Simulation summary

SrMg2PAs in Cm | r2SCAN meta-GGA | εs 13.0
MgAgAl4 in C2/m | r2SCAN meta-GGA | mean atomic volume 17.1 Å^3/atom
Ta2Co in #140 | EAM (force field) | mean atomic volume 15.7 Å^3/atom; vs expt.: volume 15.49 Å³/atom (diffraction)
InGaS2Te in #9 | PET-OMat-S (machine-learned potential) | Hill shear modulus 12.46 GPa | E_VRH 31.08 GPa | highest Gamma-point phonon wavenumber of the calculated cell 360.8 cm^-1 | energy of mixing ΔE_mix (reference states: Ga2S2Te and In2S2Te, both in space group Cc) 8.527 meV/atom | Poisson's ratio (Voigt–Reuss–Hill average) 0.247 | aggregate compressional wave velocity VP 2.979 km/s
TlAu2Sb in #6 | HSE06 hybrid DFT (remark: doubtful: it includes the strain energy of another functional's geometry) | E_f 0.00 eV/atom
TlAlPAs in #160 | r2SCAN meta-GGA | E_f -0.23 eV/atom
BeCdSn2Sb3As in Cm | r2SCAN meta-GGA | mean atomic volume 29.6 Å^3/atom
CuIr2 in P-3m1 | DFT (PBEsol) | elastic tensor component C13 160.4 GPa | elastic tensor component C33 493.9 GPa | elastic tensor component C44 108.7 GPa | ħω_p (directional average) 7.441 eV | intraband plasma frequency ωp (E ∥ ab) 7.619 eV | ωp ∥ c 7.069 eV
wolframite nickel tungstate | HISS (remark: not the ground state) | magnetic moment 0.33 μB/atom
Sn2TaS3Te3 in #156 | r2SCAN+rVV10 (remark: without LO-TO splitting) | highest phonon wavenumber at q = 0 (without LO–TO splitting) 331 cm^-1
tetragonal silver gallium sulfide, -3% biaxial strain in the (110) plane | DD-r2SCANH | calculated lowest direct bandgap 2.701 eV; vs expt.: unstrained AgGaS2 (I-42d): band gap 2.7 eV (77 K, photoluminescence excitation)
Sn4Pb2SeTe5 in #156 | r2SCAN meta-GGA | lowest zone-center optical phonon frequency (negative if imaginary) -38.78 cm^-1
Na5AuO2Te in P4/mmm | PET-OMAD-S (machine-learned potential) | mean atomic volume 21.3 Å^3/atom
LiAg2Sc3O6 in #12 | MACE-MPA-0 (machine-learned potential) | E_f -2.58 eV/atom
FrAg4Br5 in #71 | DFT (PBEsol) | E_f -0.57 eV/atom
Al3PSb2 in #156 | LAK | calculated lowest direct bandgap 0.560 eV